Calculated properties

Crystal	Space group	Case	measured	Functional	Result
Pt2GeSi	Pmc21, no. 26	-	-	DFT-PBE	unit cell dimension a 3.699 Å; b lattice parameter 6.093 Å; cell length c 5.739 Å
demicheleite-(Br) (bismuth thiobromide)	Pnma, no. 62	Se_S, 1 of 8 replaced	-	PBE+D3(BJ)	unit cell dimension a 8.176 Å; b lattice parameter 4.060 Å; cell length c 9.806 Å; mean dopant-site bond length (CN = 3) 2.803 Å; volumetric strain based on volume per atom 1.192 %
LiC6	P6/mmm	-	a = 4.32, c = 3.7 Å (in situ neutron powder diffraction)	DFT-PBEsol	unit cell dimension a 4.310 Å; cell length c 3.653 Å; density 2.233 g/cm³; average distance from each atom to its closest neighbor 1.561 Å; smallest interatomic separation 1.434 Å
GeSi3	Amm2, no. 38	biaxially strained by +0.75% in the (11-20) plane	-	DFT-PBEsol	unit cell dimension a 12.88 Å; b lattice parameter 3.860 Å; cell length c 6.756 Å